DFT results

Task: estimate the DFT-r2SCAN result for He at an interstitial site in orthorhombic AlHfNTi2 (space group Cmcm, No. 63).
Answer: change in total magnetization of the cell upon insertion of one He atom 0.00 μ_B

Q: What does DFT-r2SCAN give for indium nitride?
A: The degree of elongation of the equilibrium particle shape is 1.23, the equilibrium morphology flatness is 1, the fractional area of the dominant set of symmetry-equivalent faces on the Wulff polyhedron is 36.8 %, the ⟨γ⟩_Wulff is 1.61 J/m^2 and the equilibrium morphology sphericity is 0.93.

Task: estimate the r2SCAN+rVV10, against HSE06's band edges result for a Zr dopant on a Nb site in triclinic ClINbS2 (space group P-1, No. 2).
Answer: depth of the defect's deepest level from the nearer band edge 0.78 eV, donor transition level below the conduction band minimum 2.02 eV, acceptor energy level E_A measured from the top of the valence band 1.53 eV, classical capture barrier 1.37 eV and photon energy at the acceptor emission maximum 1.25 eV

Q: What does r2SCAN+rVV10 give for Fe2(C2O4)(HPO4)2·2H2O (space group P-1)?
A: The V/N is 10 A^3/atom.
In the lab, it shows a volume of 10.45 Å³/atom (293 K, diffraction).

Q: What does DFT-HSE06 give for monoclinic As3BrHg2 (space group C2/c, No. 15)?
A: The computed direct band gap is 1.78 eV and the computed E_g^SOC is 1.50 eV.

Q: What does DFT-r2SCAN give for Ba2SrOsO6 (space group P-1)?
A: The density is 6.89 g/cm3, the E_compound − E_competing phases is -27 meV atom⁻¹, the atomization energy per atom is 5.55 eV per atom and the N(E_F) is 0.36 per eV per atom.

Task: estimate the DFT-r2SCAN result for a neutral Cu monovacancy in orthorhombic Cu3SSe2 (space group Cmcm, No. 63) (Cu-rich).
Answer: formation energy E_f 0.7 eV

Q: What does DFT-r2SCAN give for rhombohedral Ba3NaO6Pd (space group R-3c, No. 167)?
A: The incompressibility is 91 GPa.

Task: estimate the DFT-r2SCAN result for a (011) slab of orthorhombic Fe4V (space group Fmmm, No. 69).
Answer: surface energy σ 2.7 J/m^2

Q: What does DFT-HSE06 give for monoclinic Ba3BiP (space group P2_1/c, No. 14)?
A: The computed direct band gap is 1.17 eV and the computed E_g^SOC is 0.84 eV.

Task: estimate the r2SCAN+rVV10 result for a (100) slab of triclinic Cd8Hg3Te12W (space group P1, No. 1).
Answer: surface energy σ 0.4 J/m^2

Q: What does DFT-r2SCAN give for rhombohedral CoHf2V3 (space group R-3m, No. 166)?
A: The heat of formation is -0.2 eV per atom.

Q: What does G₀W₀@r2SCAN give for Nd4O4S3 (space group Amm2) (remark: 4f levels left out)?
A: The bandgap calculated with G0W0 is 3.82 eV.

Q: What does DFT-HSE06 give for MgCd3Se4 (space group Pmn21)?
A: The computed direct band gap is 2.10 eV and the computed E_g^SOC is 1.97 eV.

Task: estimate the DFT-r2SCAN result for a (001) slab of monoclinic Ni3PdSn4 (space group P2_1/m, No. 11) (no spin).
Answer: work function 4.3 eV

Task: estimate the G₀W₀@r2SCAN (with r2SCAN's spin-orbit coupling added) result for orthorhombic Ag2S3 (space group Fdd2, No. 43).
Answer: computed lowest direct energy gap at the G0W0 level including spin–orbit interaction 2.07 eV and lowest direct bandgap relative to the fundamental bandgap (one-shot GW with spin-orbit interaction) 0.04 eV

Q: What does HSEsol give for monoclinic Cu2Se3Si (space group Cc, No. 9)?
A: The computed E_gap is 1.5 eV.

Task: estimate the DFT-r2SCAN result for arsenopyrite-type AsFeSe.
Answer: heat of formation -0.2 eV per atom

Q: What does DFT-HSE06 give for CaCe2PN5 (space group I4/mcm)?
A: The computed direct band gap is 1.63 eV and the computed E_g^SOC is 1.42 eV.

Task: estimate the DFT-r2SCAN result for monoclinic trimolybdenum phosphide (space group C2/m, No. 12).
Answer: magnetic moment 0.0 Bohr magnetons per atom

Q: What does DFT-r2SCAN give for a (10-10) slab of rhombohedral Cu17Sn2 (space group R-3m, No. 166) (remark: perhaps lowered by a distortion)?
A: The surface energy σ is 1.3 J/m^2.

Task: estimate the DFT-r2SCAN result for ErRhGe (space group Pnma).
Answer: V/N 18 A^3/atom

Q: What does DFT-r2SCAN give for monoclinic AsCd2P3Si2 (space group C2, No. 5)?
A: The density is 4.26 g/cm3, the E_compound − E_competing phases is 3 meV atom⁻¹ and the atomization energy per atom is 3.33 eV per atom.

Q: What does DFT-r2SCAN give for a (111) slab of gold?
A: The work function is 5.2 eV.
In the lab, it shows a work function of 5.26 eV (fcc, single crystal, (111) face).